Al2Cd, (100) film, about 7 Å thick ({110} on the underlying cubic axes), with Zn for the outermost Cd
functional: GGA-PBE
mean density of states in a window of roughly ±0.2 eV centred on EF: 0.410 states/eV per atom

NiP4Pb3 (I-42m, #121), (100) surface plane, 5.9 Å film
functional: GGA-PBE
mean density of states in a window of roughly ±0.2 eV centred on EF: 0.680 states/eV per atom

La2NiSi3 (P-6m2, #187), (11-20) surface plane, 8.1 Å film
functional: DFT-LDA
mean density of states in a window of roughly ±0.2 eV centred on EF: 0.787 states/eV per atom

Pd4S (P-421c), (001) surface, 8.3 Å film
functional: GGA-PBEsol
mean density of states in a window of roughly ±0.2 eV centred on EF: 0.614 states/eV per atom

CHfN2Ti2 (Immm, #71), (010) surface plane, 8.9 Å film
functional: GGA-PBE
mean density of states in a window of roughly ±0.2 eV centred on EF: 0.322 states/eV per atom

B20 manganese monosilicide (P213, #198)
functional: DFT-LDA
mean density of states in a window of roughly ±0.2 eV centred on EF: 0.691 states/eV per atom
spin polarization near the Fermi level: -38.79 %
maximum local spin moment: 1.115 Bohr magnetons
expt.: ordered moment = 0.4 μB (B20, for Mn, approximate, low-temperature helical phase)

InMnNi2 (Fm-3m, #225)
functional: GGA-PBE
mean density of states in a window of roughly ±0.2 eV centred on EF: 0.688 states/eV per atom
Fermi velocity averaged over the Fermi surface: 4.686 10⁵ m/s
spin polarization near the Fermi level: -34.59 %
maximum local spin moment: 3.548 Bohr magnetons
expt.: ordered moment = 3.7 μB (for Mn, 15 K, XMCD)

CrPd3Co2O6 (C2/m), (010) surface, 12.8 Å film
functional: DFT-LDA
mean density of states in a window of roughly ±0.2 eV centred on EF: 0.543 states/eV per atom
spin polarization near the Fermi level: 2.55 %
maximum local spin moment: 2.424 Bohr magnetons